DFT results

Compound	Symmetry	Theory	Volume per atom [Å³/atom]	observed
trigonal BaSi2	P-3m1	DFT (PBEsol)	24.8	volume 25.20 Å³/atom (diffraction)